formula; symmetry; case; theory; remark; volume [Å³/atom]; measured
zinc-blende ZnS; F-43m; -0.5% biaxial strain in the (111) plane; DFT-PBEsol; -; 19; unstrained ZnS (F-43m): volume = 20.51 Å³/atom (diffraction)
In2SSe2; Cc; -; PET-OMAD-S+D3(BJ) (machine-learned potential); -; 26; -
Ag2Cu3; C2/m; -; DFT-r2SCAN; -; 14; -
HgCd2S2Te; P3m1; -; HISS; -; 28; -
SiN; Pnnm; -; PET-OMAD-S (machine-learned potential); -; 13; -
La2PbSnO6; R-3; -; DFT-PBEsol; -; 16; -
ErMnCo4; F-43m; -; OFR2; -; 13; -
CrAu5; P2/m; -; MACE-MPA-0 (machine-learned potential); not the ground state; 18; -